As measured, unstrained CsH2PO4 (P21) has a highest zone-centre phonon of 2680 cm⁻¹ (80 K, Raman). According to r2SCAN, CsH2PO4 in P21 (-2.4% biaxial strain in the (001) plane) (remark: without LO-TO splitting) has a top zone-centre optical mode of 2817 cm⁻¹.
According to GW (G0W0@PBE), CdZn<sub>2</sub>SSe<sub>2</sub> in P3m1 (at 1 GPa) has a calculated direct band gap of 2.009 eV.
At the revTPSS level, CoAuSi<sub>2</sub> in Pmn2<sub>1</sub> shows a calculated band-gap energy of 0.00 eV.
At the PW91 level, rock-salt zirconium nitride in Fm-3m shows an electronic DOS in a window of about ±0.2 eV centered on the Fermi energy of 0.335 states/eV per atom and a mean carrier speed at the Fermi energy of 10.24 10⁵ m/s.
As measured, unstrained C (P63/mmc) has a volume of 5.66 Å³/atom (diffraction). At the revPBE+D3(BJ) level, hexagonal diamond (carbon) (-0.8% equibiaxial strain in (0001)) shows an average volume per atom of 5.5 Å^3/atom.
In experiments on unstrained GaN (wurtzite, P63mc), the band gap is 3.51 eV (2 K). According to PBE0@PBE, wurtzite gallium nitride in P6<sub>3</sub>mc (+1.6% equibiaxial strain in (11-20)) has a calculated direct band gap of 3.541 eV.
According to r2SCAN, ordered In<sub>0.5</sub>Al<sub>0.5</sub>N in P-6m2 has a conduction-band effective mass of 0.16 m_e.
At the PBE level, Ag<sub>5</sub>CuSn<sub>2</sub> in Pm (+2% equibiaxial strain in (001)) shows a first-shell Ag bond distance (max.) of 3.130 angstrom.
According to r2SCAN, BaCa<sub>3</sub>Mn<sub>4</sub>F<sub>16</sub> in Cm has a net magnetic moment μ of 0.00 μB per atom.
According to PBEsol, K2PtCl6-type Rb<sub>2</sub>WCl<sub>6</sub> has an electronic DOS in a window of about ±0.2 eV centered on the Fermi energy of 1.137 states/eV per atom.
According to LDA, Zn<sub>2</sub>AsI in R3m has a bulk modulus of 40 GPa.
At the WC level, NiSnH3 in Cmcm (remark: doubtful: it includes the strain energy of another functional's geometry) shows an E<sub>f</sub> of 0.09 eV per atom.
According to PBE, ordered SnS<sub>0.5</sub>Te<sub>0.5</sub> in P4/mmm (remark: without LO-TO splitting) has a top zone-centre optical mode of 96 cm⁻¹.
At the LDA level, KCuZrS<sub>3</sub> in Cmcm (-1% equibiaxial strain in (100)) shows a hole eff. mass (directional harmonic avg.) of 0.445 m_e, a strain energy per atom of 1.639 meV atom⁻¹ and a mean in-plane stress (negative in compression) of -1.360 GPa.
At the optB88-vdW level, SnPtS<sub>4</sub> in P-3m1 (remark: without LO-TO splitting) shows a top zone-centre optical mode of 338 cm⁻¹.
At the PBE level, CoFePtNi in Pmmm shows a mass per unit volume of 12.30 g/cm3, an average nearest-neighbor distance ⟨d<sub>NN</sub>⟩ of 2.578 angstrom, an a of 3.637 angstrom, a lattice constant b of 3.655 angstrom, a unit-cell edge length c of 3.743 angstrom and a mean Co-site bond distance (CN = 12) of 2.601 angstrom.
According to LAK, Ge<sub>4</sub>SnSeTe<sub>4</sub> in P4mm (remark: doubtful) has an electronic DOS in a window of about ±0.2 eV centered on the Fermi energy of 0.356 states/eV per atom.
According to EAM (force field), NiPtCuAl in F-43m has a wavenumber of the lowest-lying optical phonon at the Brillouin zone centre (negative if imaginary) of 143.9 cm⁻¹.
According to PET-OMat-S (machine-learned potential), Li<sub>4</sub>AsCl in R-3m has a Hill-averaged shear modulus G<sub>H</sub> of 13.11 GPa, a Young's modulus (Voigt–Reuss–Hill average) of 32.01 GPa, a second-order elastic constant C<sub>11</sub> of 54.09 GPa, a second-order elastic constant C<sub>12</sub> of 13.41 GPa, a second-order elastic constant C<sub>13</sub> of 3.57 GPa and a second-order elastic constant C<sub>33</sub> of 31.68 GPa.
At the PBEsol level, ZnSiN2 in R-3m shows an ε(0) of 42.1.
According to PET-OMat-S (machine-learned potential), MnFe<sub>2</sub>CoNi<sub>8</sub> in P4/mmm has a Hill-averaged shear modulus G<sub>H</sub> of 91.78 GPa, a Young's modulus (Voigt–Reuss–Hill average) of 231.4 GPa, a second-order elastic constant C<sub>11</sub> of 226.4 GPa, a second-order elastic constant C<sub>12</sub> of 131.1 GPa, a second-order elastic constant C<sub>13</sub> of 123.7 GPa and a second-order elastic constant C<sub>33</sub> of 239.8 GPa.
At the PET-OMAD-S (machine-learned potential) level, Ti4MoN5 in C2/m (-3% biaxial strain in the (001) plane, other dimensions held) shows a strain energy per atom of 37.55 meV atom⁻¹ and a mean in-plane stress (negative in compression) of -22.92 GPa.
At the SevenNet-l3i5 (machine-learned potential) level, Y<sub>2</sub>Sc<sub>2</sub>AlN<sub>5</sub> in R3m shows a second-order elastic constant C<sub>44</sub> of 107.0 GPa.
According to r2SCAN, cubic strontium titanate (remark: doubtful: it includes the strain energy of another functional's geometry) has an energy relative to the Amm2 phase of -0.23 meV atom⁻¹.